At the r²SCAN level, NaBa2CsCl6 (space group No. 146) (remark: without LO-TO splitting) shows a highest zone-center phonon of 219 cm⁻¹.
At the r²SCAN level, Na3VS2Se2 (space group Cmm2) (remark: without LO-TO splitting) shows a highest zone-center phonon of 486 cm⁻¹.
According to r²SCAN, Ti6Nb4CoPd (space group I4/mmm) (remark: without LO-TO splitting) has a highest zone-center phonon of 268 cm⁻¹.
At the HSE06 level, ZrIrNiSi2 (space group No. 119) (lattice parameters set to ZrCoNiSi2 values) (remark: without LO-TO splitting) shows a highest zone-center phonon of 634 cm⁻¹.
At the PBEsol level, MnPt2Ni2 (space group No. 12) (remark: not the ground state; without LO-TO splitting) shows a highest zone-center phonon of 247 cm⁻¹.
According to PBEsol, SiO2 (space group P6322) (+2.25% shear strain between [11-20] and [1-100]) (remark: without LO-TO splitting) has a highest zone-center phonon of 1242 cm⁻¹. Measurements on unstrained SiO2 (rutile (stishovite), P42/mnm) find a highest zone-centre phonon of 967 cm⁻¹ (Raman scattering).
According to PBEsol, Al5N2P3 (space group R3m) (-2.4% uniaxial strain along [11-20]) (remark: without LO-TO splitting) has a highest zone-center phonon of 692 cm⁻¹.
At the PBEsol level, Sn3Pb3Si2 (space group P3m1) (+1% biaxial strain in the (0001) plane) (remark: without LO-TO splitting) shows a highest zone-center phonon of 396 cm⁻¹.
At the r²SCAN level, CaAuInGa (space group No. 12) (pressurized to 1.5 GPa) (remark: without LO-TO splitting) shows a highest zone-center phonon of 209 cm⁻¹.
At the r2SCAN+D3(BJ) level, PtSSe (space group No. 12) (remark: without LO-TO splitting) shows a highest zone-center phonon of 338 cm⁻¹.
According to r²SCAN, Sr2Nb2Se7 (space group No. 36) (remark: without LO-TO splitting) has a highest zone-center phonon of 328 cm⁻¹.
According to PBEsol, TiNi2Pb (space group No. 225) (lattice parameters set to TiNi2Sn values) (remark: without LO-TO splitting) has a highest zone-center phonon of 208 cm⁻¹.
According to PBEsol, Ag2CdSnSTe3 (space group Cm) (-1% uniaxial strain along [010]) (remark: without LO-TO splitting) has a highest zone-center phonon of 288 cm⁻¹.
According to HISS, VTiSiC3 (space group No. 156) (remark: without LO-TO splitting) has a highest zone-center phonon of 835 cm⁻¹.
At the PBEsol level, VCu3 (space group No. 221) (remark: without LO-TO splitting) shows a highest zone-center phonon of 260 cm⁻¹.
At the PBEsol level, Ag2CdSiSe4 (space group No. 121) (remark: without LO-TO splitting) shows a highest zone-center phonon of 399 cm⁻¹.
At the PBEsol level, alpha-Li2O (remark: without LO-TO splitting) shows a highest zone-center phonon of 535 cm⁻¹. In experiments on it, the highest zone-centre phonon is 520 cm⁻¹ (antifluorite, powder, Raman spectroscopy).
At the PBEsol level, Cs2PbSe2O8 (space group No. 166) (remark: without LO-TO splitting) shows a highest zone-center phonon of 884 cm⁻¹.
According to PBEsol, Ta4CP (space group C2/m) (remark: without LO-TO splitting) has a highest zone-center phonon of 608 cm⁻¹.
According to PBEsol, Cd2MgSeTe2 (space group Imm2) (remark: without LO-TO splitting) has a highest zone-center phonon of 262 cm⁻¹.
According to r2SCAN+rVV10, Hf3TiSe5Te3 (space group P3m1) (at 4 GPa) (remark: without LO-TO splitting) has a highest zone-center phonon of 297 cm⁻¹.
According to BEEF-vdW, Sr2AuO2Br (space group R-3m) (remark: without LO-TO splitting) has a highest zone-center phonon of 542 cm⁻¹.
According to GAM, Rb2AuBr (space group No. 166) (remark: without LO-TO splitting) has a highest zone-center phonon of 85 cm⁻¹.
At the SevenNet-0 (machine-learned potential) level, ScZnCoGa (space group No. 216) (remark: without LO-TO splitting) shows a highest zone-center phonon of 232 cm⁻¹.